First-principles data

| formula | space group | system | method | remark | volume [Å³ per atom] | experiment |
|---|---|---|---|---|---|---|
| ZnSnO3 | C2/m | - | rVV10 | - | 13.1 | - |
| Cs2Au2ZrS3Se | P1 | - | optB88-vdW | - | 29.5 | - |
| tellurobismuthite (Bi2Te3) | - | at 4.5 GPa | GFN1-xTB (tight binding) | - | 28.6 | Bi2Te3 (R-3m) at ambient pressure: volume 33.87 Å³/atom (diffraction) |
| Zr4Mo4Al3Ga | Amm2 | - | HSE12+SOC | - | 17.9 | - |
| Sn3Pt2S8Se2 | P3m1 | - | LDA | doubtful: it relaxed to a cell whose proportions differ from the given one's by over 8% | 20.1 | - |
| SnZn3SSe3 | Pmm2 | - | PET-MAD-S 1.6 (machine-learned potential) | - | 24.8 | - |
| TaPd3 | Pmmn | - | PBEsol | - | 15.0 | TaPd3 (I4/mmm): volume 15.01 Å³/atom (diffraction) |
| SnBeSeTe | P63mc | - | rVV10 | - | 27.6 | - |
| Si2CGe | Fmm2 | - | HSE06 | - | 16.3 | - |
| AgAlS2 | P42/m | - | r2SCAN | - | 27.7 | AgAlS2 (P3m1): volume 18.14 Å³/atom (diffraction) |
| ScMo5 | P4/mmm | - | r²SCAN-L | - | 16.6 | - |
| InAs | Pa-3 | - | GFN1-xTB (tight binding) | - | 24.0 | InAs (F-43m): volume 27.79 Å³/atom (diffraction) |
| TaNbPt | Fmmm | - | PBEsol | - | 17.3 | - |
| Cu2PbSeTe2 | Cmc21 | - | r2SCAN | - | 28.1 | - |
| V2TiS5Te | P3m1 | - | rVV10 | - | 19.8 | - |
| CsYCdSe3 | Cmcm | - | r2SCAN | - | 32.1 | volume 30.91 Å³/atom (153 K, diffraction) |
| Mn5Co | P-62m | - | MEAM (force field) | - | 12.1 | - |
| CdHf3N4 | Pm-3m | - | PBEsol | - | 11.8 | - |
| TiSe2 | Pbca | - | PBEsol | - | 19.4 | TiSe2 (P-3m1): volume 21.80 Å³/atom (diffraction) |
| ScTiO | P4/nmm | - | SevenNet-0 (machine-learned potential) | - | 13.7 | - |
| BaAl2SiSn | P3m1 | - | N12 | - | 25.6 | - |
| Sc2Pd3In2 | R-3m | - | r²SCAN+SOC | - | 19.2 | - |
| Pd2Co3 | I4/mmm | - | PET-OMat-S (machine-learned potential) | - | 12.7 | - |
| Ag2CdSiTe4 | I-42m | - | PBEsol | - | 30.5 | - |